| crystal | symmetry | system | theory | V/N [Å³/atom] | observed |
|---|---|---|---|---|---|
| C26H18N4Ni | Cmc21 | under 2 GPa | rVV10 | 8.4 | C26H18N4Ni (Cmc21) at ambient pressure: volume 9.38 Å³/atom (150 K, diffraction) |